Computed values

compound	space group	case	theory	result	measured
half-Heusler TiPdGe	-	external pressure of 20 GPa	DFT (PBEsol)	lattice constant a 5.682 Å; density 8.214 g/cm³; mean distance to the nearest neighbour 2.461 Å; shortest distance from Pd to its first shell of neighbours 2.461 Å; longest distance from Pd to its first shell of neighbours 2.461 Å; change in volume -9.981 %	-
cubic nickel diphosphide	-	-	DFT (PBEsol)	lattice constant a 5.398 Å; density 5.095 g/cm³; mean distance to the nearest neighbour 2.210 Å	a = 5.471 Å (pyrite, single crystal), density 4.7 g/cm³ (pyrite)
calcium dicarbide-I	I4/mmm	ε_[110] = -1.5%, uniaxial	r2SCAN meta-GGA	lattice constant a 3.849 Å; lattice constant c 6.413 Å; density 2.241 g/cm³; mean distance to the nearest neighbour 1.696 Å; shortest distance from C to its first shell of neighbours 1.254 Å; longest distance from C to its first shell of neighbours 1.254 Å	unstrained CaC2 (C11 tetragonal, I4/mmm): a = 3.87, c = 6.37 Å; unstrained CaC2 (tetragonal, I4/mmm): density 2.2 g/cm³
wurtzite BP	P63mc	-	DFT (PBEsol)	lattice constant a 3.180 Å; lattice constant c 5.275 Å; density 3.005 g/cm³; mean distance to the nearest neighbour 1.952 Å	BP (cubic, F-43m): density 2.97 g/cm³
tetragonal ordered In0.5Al0.5Sb	P-4m2	-	DFT (PBEsol)	lattice constant a 4.482 Å; lattice constant c 6.338 Å; density 5.026 g/cm³; mean distance to the nearest neighbour 2.716 Å	-
B20 iron monosilicide	-	external pressure of 6 GPa	DFT (PBEsol)	lattice constant a 4.372 Å; density 6.673 g/cm³; mean distance to the nearest neighbour 2.247 Å; shortest distance from Fe to its first shell of neighbours 2.247 Å; longest distance from Fe to its first shell of neighbours 2.682 Å; change in volume -2.331 %	FeSi (cubic, P213) at ambient pressure: a = 4.49 Å, density 6.1 g/cm³ (298 K)
β-cristobalite silicon(IV) oxide	I-42d	(001) biaxial strain, ε = +1%	DFT (PBEsol)	lattice constant a 5.052 Å; lattice constant c 7.326 Å; density 2.134 g/cm³; mean distance to the nearest neighbour 1.620 Å; shortest distance from O to its first shell of neighbours 1.620 Å; longest distance from O to its first shell of neighbours 1.620 Å	unstrained SiO2 (α tridymite, C2/c): density 2270 kg/m³; unstrained SiO2 (β-cristobalite, I-42d): a = 5.07, c = 7.17 Å
orthorhombic ordered W0.5Mo0.5	Cmmm	-	DFT (PBEsol)	lattice constant a 3.144 Å; lattice constant b 4.444 Å; lattice constant c 4.441 Å; density 14.98 g/cm³; mean distance to the nearest neighbour 2.720 Å	-
fluorite-type barium dichloride	-	-	DFT (PBEsol)	lattice constant a 7.223 Å; density 3.670 g/cm³; mean distance to the nearest neighbour 3.128 Å; mean distance from Ba to its 8 nearest neighbours 3.128 Å	a = 7.34 Å (fluorite); BaCl2 (orthorhombic C23, Pnma): density 3.888 g/cm³
B2 cobalt monoaluminide	Pm-3m	(111) biaxial strain, ε = +2.25%	DFT (PBEsol)	lattice constant a 2.857 Å; density 6.123 g/cm³; mean distance to the nearest neighbour 2.422 Å; shortest distance from Co to its first shell of neighbours 2.422 Å; longest distance from Co to its first shell of neighbours 2.491 Å; strain normal to the (111) plane -0.915 %	unstrained CoAl (CsCl type, Pm-3m): a = 2.86 Å; unstrained CoAl (cubic, Pm-3m): density 6.04 g/cm³ (theoretical density)
rhombohedral TiSiC2	R3m	ε_[1-100] = +1%, uniaxial	DFT (PBEsol)	lattice constant a 3.190 Å; lattice constant c 15.95 Å; density 3.566 g/cm³; mean distance to the nearest neighbour 1.928 Å; shortest distance from Si to its first shell of neighbours 1.900 Å; longest distance from Si to its first shell of neighbours 1.930 Å	-
rock-salt BaTe	Fm-3m	-	DFT (PBEsol)	lattice constant a 6.949 Å; density 5.244 g/cm³; mean distance to the nearest neighbour 3.474 Å; shortest distance from Ba to its first shell of neighbours 3.474 Å; longest distance from Ba to its first shell of neighbours 3.474 Å	a = 6.986 Å (NaCl type), density 5.13 g/cm³ (298 K)
alpha-alane (aluminum trihydride)	-	-	DFT (PBEsol)	lattice constant a 4.338 Å; lattice constant c 11.77 Å; density 1.559 g/cm³; mean distance to the nearest neighbour 1.724 Å	a = 4.449, c = 11.804 Å (powder), density 1.42 g/cm³
AlN (aluminium nitride)	-	(0001) biaxial strain, ε = -1%	DFT (PBEsol)	lattice constant a 3.090 Å; lattice constant c 5.026 Å; density 3.276 g/cm³; mean distance to the nearest neighbour 1.885 Å; shortest distance from Al to its first shell of neighbours 1.885 Å; longest distance from Al to its first shell of neighbours 1.904 Å	AlN (hexagonal, P63mc): a = 3.111, c = 4.974 Å (ceramic, after sintering at 4.95 GPa and 1700 C, X-ray diffraction); unstrained AlN (point group 6mm, P63mc): density 3.26 g/cm³
tetragonal ordered Ga0.5Al0.5N	P4/mmm	ε_[001] = -2%, uniaxial	DFT (PBEsol)	lattice constant a 2.946 Å; lattice constant c 4.060 Å; density 5.877 g/cm³; mean distance to the nearest neighbour 2.030 Å; shortest distance from Al to its first shell of neighbours 2.030 Å; longest distance from Al to its first shell of neighbours 2.083 Å	-
AlB2P2As	I-4m2	+0.5% uniaxial strain along [001]	DFT (PBEsol)	lattice constant a 3.434 Å; lattice constant c 15.28 Å; density 3.418 g/cm³; mean distance to the nearest neighbour 2.083 Å; shortest distance from As to its first shell of neighbours 2.098 Å; longest distance from As to its first shell of neighbours 2.098 Å	-
brucite MgH2O2	P-3m1	-	PBE+D3(BJ)	lattice constant a 3.153 Å; lattice constant c 4.584 Å; density 2.454 g/cm³; mean distance to the nearest neighbour 1.191 Å; shortest distance from H to its first shell of neighbours 0.965 Å; longest distance from H to its first shell of neighbours 0.965 Å	a = 3.13, c = 4.74 Å (brucite), density 2.36 g/cm³ (hexagonal, 298 K)
TiP-type zirconium monoarsenide	-	external pressure of 8 GPa	r2SCAN meta-GGA	lattice constant a 3.749 Å; lattice constant c 12.72 Å; density 7.127 g/cm³; mean distance to the nearest neighbour 2.657 Å; shortest distance from As to its first shell of neighbours 2.626 Å; longest distance from As to its first shell of neighbours 2.748 Å	ZrAs (α, TiAs type, P63/mmc) at ambient pressure: a = 3.804, c = 12.867 Å (298 K)
gamma-TiAl	P4/mmm	at 2 GPa	DFT (PBEsol)	lattice constant a 2.783 Å; lattice constant c 4.009 Å; density 4.003 g/cm³; mean distance to the nearest neighbour 2.783 Å; shortest distance from Al to its first shell of neighbours 2.783 Å; longest distance from Al to its first shell of neighbours 2.809 Å	TiAl (tetragonal P4/mmm): a = 2.826, c = 4.074 Å (phase in multiphase Dy-doped Ti-Al alloy, XRD Rietveld refinement); TiAl (γ, tetragonal, P4/mmm) at ambient pressure: density 3.84 g/cm³
tr3-calcium disilicide	-	-	DFT (PBEsol)	lattice constant a 3.810 Å; lattice constant c 15.67 Å; density 2.435 g/cm³; mean distance to the nearest neighbour 2.622 Å; shortest distance from Si to its first shell of neighbours 2.404 Å; longest distance from Si to its first shell of neighbours 2.404 Å	a = 3.825, c = 15.882 Å (3-layer polytype, powder X-ray diffraction); CaSi2 (C12, R-3m): density 2.5 g/cm³
rutile-type iridium(IV) oxide	-	external pressure of 3 GPa	DFT (PBEsol)	lattice constant a 4.453 Å; lattice constant c 3.149 Å; density 11.93 g/cm³; mean distance to the nearest neighbour 1.946 Å; shortest distance from O to its first shell of neighbours 1.946 Å; longest distance from O to its first shell of neighbours 1.981 Å	IrO2 (P42/mnm) at ambient pressure: density 11.7 g/cm³; IrO2 (tetragonal, P42/mnm) at ambient pressure: a = 4.498, c = 3.154 Å
A-type lanthanum sesquioxide	-	(0001) biaxial strain, ε = +2.4%	DFT (PBEsol)	lattice constant a 3.998 Å; lattice constant c 5.846 Å; density 6.684 g/cm³; mean distance to the nearest neighbour 2.446 Å; shortest distance from O to its first shell of neighbours 2.379 Å; longest distance from O to its first shell of neighbours 2.713 Å	unstrained La2O3 (P-3m1): density 6.58 g/cm³; unstrained La2O3 (hexagonal, P-3m1): a = 3.937, c = 6.13 Å
B1 scandium monoselenide	-	-	DFT (PBEsol)	lattice constant a 5.401 Å; density 5.225 g/cm³; mean distance to the nearest neighbour 2.700 Å; mean distance from Sc to its 6 nearest neighbours 2.700 Å	a = 5.398 Å (NaCl type, 298 K)
hexagonal ScAuGe	P63mc	-	DFT (PBEsol)	lattice constant a 4.310 Å; lattice constant c 6.785 Å; density 9.568 g/cm³; mean distance to the nearest neighbour 2.659 Å; shortest distance from Au to its first shell of neighbours 2.576 Å; longest distance from Au to its first shell of neighbours 2.826 Å	a = 4.308 Å (Guinier powder X-ray diffraction)